Simulation summary

DFT-PBE predicts that As1 Ga3 In2 P4 in Imm2 (-0.8% isotropic strain within the (010) plane) has a hole effective mass (harmonic mean over directions) of 0.134 mₑ, an E_strain of 1.438 meV atom⁻¹ and a direction-averaged in-plane stress σip (positive for tension) of -1.155 GPa.

PET-OMat-S (machine-learned potential) gives N7 Sc4 Y3 in Cm an enthalpy of formation of -1.8 eV/atom.

HSEsol predicts that InGaPAs in P3m1 has a calculated direct band gap of 1.051 eV.

DFT-PBE predicts that B1 CrN (remark: not the ground state) has a stiffness matrix element C12 of 119.5 GPa, a stiffness matrix element C44 of 88.92 GPa, a maximum local spin moment of 2.168 μ_B, a Poisson's ratio (Hill) of 0.285, a longitudinal sound speed in the polycrystalline material of 7.394 km s⁻¹ and a polycrystalline transverse sound velocity of 4.056 km s⁻¹. When it is measured, the ordered moment is 2.4 μB (for Cr, in the orthorhombic phase below the Néel point, by neutron diffraction). When CrN (Fm-3m) is measured, the Poisson's ratio is 0.22 (film).

MACE-MPA-0 (machine-learned potential) predicts that Al1 Cu2 O4 Sc1 in P3̄m1 has a stiffness matrix element C44 of 25.58 GPa, a Poisson's ratio (Hill) of 0.337, a longitudinal sound speed in the polycrystalline material of 6.587 km s⁻¹, a polycrystalline transverse sound velocity of 3.263 km s⁻¹ and a Debye temperature derived from elastic moduli of 479.6 K.

DFT-PBE predicts that Co1 F6 Fe1 Na2 in C2/m has an average volume per atom of 12 Å³/atom.

DFT-PBE gives Cu1 Ga1 Mn1 Pt1 in F4̄3m a magnetic moment per atom of 1.0 Bohr magnetons per atom.

DFT-PBEsol predicts that Ca1 Ga1 O4 Y1 in I4mm (at the lattice parameters of CaYAlO₄) has a calculated band gap Eg of 3.7 eV.

PET-OMAD-S (machine-learned potential) predicts that tetragonal ZrOS in P4/nmm (-1% uniaxial strain along [110]) has a softest optical mode frequency at q = 0 (negative if unstable) of 162.1 cm^-1.

PBE+D3(BJ) gives Bi1 Sb1 Se1 Te2 in Pm a shortest center-to-vertex distance in the Te coordination polyhedron of 2.961 Å and a longest Te–X distance (X = first-shell neighbor) of 3.146 Å.

DFT-r2SCAN predicts that moissanite-6H (SiC) (remark: doubtful: it includes the strain energy of another functional's geometry) has an enthalpy of formation of -0.4 eV/atom. In experiments on it, the formation enthalpy is -65.2 kJ/mol (6H, 298 K).

HSEsol gives Al2 Bi1 Se4 in P4/nnc a calculated band gap Eg of 2.9 eV.

MACE-MPA-0 (machine-learned potential) gives Ba3 O9 Ta1 Zr2 in P4/mmm a G_Hill of 83.93 GPa, a Young's modulus E in the Hill approximation of 212.7 GPa, a stiffness matrix element C11 of 289.9 GPa, a stiffness matrix element C12 of 86.02 GPa, a stiffness matrix element C13 of 82.99 GPa and a stiffness matrix element C33 of 287.4 GPa.

PBE+D3(BJ) gives Al1 B2 Ga3 N6 in P6̄m2 an average volume per atom of 14 Å³/atom.

DFT-PBEsol predicts that Ba1 S3 Zr1 in P6₃/mmc (remark: doubtful: the cell is unstable against strain in DFT) has a stiffness matrix element C11 of 83.66 GPa, a stiffness matrix element C12 of 34.04 GPa, a stiffness matrix element C13 of 13.50 GPa, a stiffness matrix element C33 of 119.6 GPa and a stiffness matrix element C44 of -12.92 GPa.

LAK gives K2NiF4-type Ba₂RuO₄ (+2% [100] uniaxial strain) a density of states within about 0.2 eV of the Fermi energy of 0.552 states/eV per atom.

DFT-PBEsol gives Ag2InScO4 in P-3m1 a calculated band gap Eg of 0.8 eV.

DFT-PBE gives N1 Ni4 in P4̄3m (+1% isotropic strain within the (001) plane) a density of states within about 0.2 eV of the Fermi energy of 0.941 states/eV per atom, an E_strain of 0.100 meV atom⁻¹ and a direction-averaged in-plane stress σip (positive for tension) of 0.180 GPa.

optB88-vdW predicts that rock-salt PbTe in Fm-3m (+2% uniaxial strain along [001], other dimensions held) has an E_strain of 4.212 meV atom⁻¹ and a stress along the uniaxial loading direction (positive for tension) of 1.751 GPa.

DFT-PBEsol predicts that ordered Si₁.₅Ge₀.₅C in Cm (pressurized to 6 GPa) has a longest Si–X distance (X = first-shell neighbor) of 2.426 Å and a relative volume change of -9.466 %.

HSE03 gives Mn1 S1 in P6₃/mmc (remark: not the ground state) a maximum local spin moment of 4.420 μ_B. As measured, Mn1 S1 (α, Fm-3m) has an ordered moment of 5 μB (for Mn, low temperature, neutron diffraction).

DFT (LDA) predicts that ordered Ba₀.₅Ca₀.₅F₂ in P4/mmm (+1% isotropic strain within the (001) plane) has an electron effective mass of 0.60 mₑ.

DFT-PBEsol predicts that Ba2ZrTiO6 in P4/mmm (+3% uniaxial strain along [110]) has a calculated direct band gap of 1.861 eV.

DFT-r2SCAN predicts that Al3 Ga1 In2 Sb6 in Cm (remark: doubtful: it includes the strain energy of another functional's geometry) has an enthalpy of formation of -0.2 eV/atom.

DFT-PBEsol gives Ba2HgFeS4 in P4/mmm (remark: without LO-TO splitting) a top zone-centre optical mode of 357 cm^-1.

PBE+D3(BJ) predicts that Mo3 S4 Se4 V1 in P3m1 (+0.5% isotropic strain within the (0001) plane) has a density of states within about 0.4 eV of the Fermi energy of 0.144 states/eV per atom, a spin polarization near EF of -20.41 %, a maximum local spin moment of 0.778 μ_B, an E_strain of 0.643 meV atom⁻¹ and a direction-averaged in-plane stress σip (positive for tension) of 1.167 GPa.

PET-OMAD-S (machine-learned potential) predicts that Cd5 Mg1 Se3 Te3 in P3m1 (-0.5% [0001] uniaxial strain) has an average volume per atom of 31 Å³/atom.

DFT-PBEsol gives tetragonal BaTiO3 in P4mm (+2% biaxial strain in the (001) plane) a calculated direct band gap of 1.977 eV. Measurements on unstrained BaTiO3 (P4mm) find a smallest direct gap of 3.05 eV (298 K, optical absorption).

SevenNet-l3i5 (machine-learned potential) predicts that S5 Ta1 V1 in I4mm has an enthalpy of formation of -0.3 eV/atom.

DFT-r2SCAN predicts that NaMnO2 in C2/m (on the lattice of NaNiO2) has a calculated band gap Eg of 1.1 eV.

SevenNet-0 (machine-learned potential) gives As1 Cd2 Cl1 in P3m1 an average volume per atom of 31 Å³/atom.

MACE-MPA-0 (machine-learned potential) gives Bi1 O3 Ru1 in R3c a G_Hill of 36.34 GPa, a Young's modulus E in the Hill approximation of 99.27 GPa, a stiffness matrix element C11 of 211.4 GPa, a stiffness matrix element C12 of 155.1 GPa, a stiffness matrix element C13 of 92.58 GPa and a stiffness matrix element C33 of 115.9 GPa.